triiron silicide in No. 221 by LAK -> mean density of states in a window of roughly ±0.2 eV centred on E_F 0.331 states/eV per atom, ⟨v_F⟩ 6.034 10⁵ m/s, spin polarization around the Fermi energy 2.44 %, maximum local spin moment 2.814 μ_B [observed: Fe3Si (Cu2MnAl type, Fm-3m): ordered moment = 2.15 μB (for Fe, Fe II site)]
Ag5CuSn2 in No. 6, +1% uniaxial strain along [001], other dimensions held by RPBE -> mean density of states in a window of roughly ±0.2 eV centred on E_F 0.256 states/eV per atom
tetragonal zirconium oxysulfide in No. 129 by DFT (PBE) -> unit cell dimension a 3.611 Å, c lattice constant 6.392 Å, D_calc 5.550 g cm⁻³, ⟨d_NN⟩ 2.384 Å [observed: ZrOS (phase not stated): density = 4.87 g/cm³]
rock-salt LaP in Fm-3m by PET-MAD-S 1.6 (machine-learned potential) -> modulus of rigidity (Hill average) 48.48 GPa, Young's modulus (Voigt–Reuss–Hill average) 120.5 GPa, second-order elastic constant C11 182.8 GPa, second-order elastic constant C12 25.72 GPa, second-order elastic constant C44 34.74 GPa
gallium(III) nitride by GFN1-xTB (tight binding) -> atomic volume 13.0 A^3/atom [observed: volume = 11.52 Å³/atom (diffraction)]
Al4C2Sn in No. 160 by r2SCAN+rVV10 -> mean density of states in a window of roughly ±0.2 eV centred on E_F 0.224 states/eV per atom
tetragonal SiS2 in I-42d by DFT (r2SCAN) (remark: doubtful: it includes the strain energy of another functional's geometry) -> energy difference ΔE with respect to the Ibam phase 13.61 meV per atom
Sc2ZnO4 in Fd-3m by rigid-ion Morse (force field) -> longitudinal wave speed c_L in a polycrystal 7.821 km s⁻¹, polycrystalline shear wave velocity 4.154 km s⁻¹, Debye temperature from elastic constants 606.3 K
Pb2SnZrO6 in P4/mmm by DFT (r2SCAN) -> atomic volume 14.0 A^3/atom
Sn3GeSi2N8 in Pm by HSE06@PBE -> calculated energy band gap 2.48 eV
Zr2Ti2CN3 in No. 166, +1.5% biaxial strain in the (0001) plane by MACE-MPA-0 (machine-learned potential) -> atomic volume 11.3 A^3/atom
HfWO5 in No. 107, at 9 GPa by DFT (PBE) (remark: doubtful) -> harmonic average of the effective mass of holes over crystal directions 1.631 m_0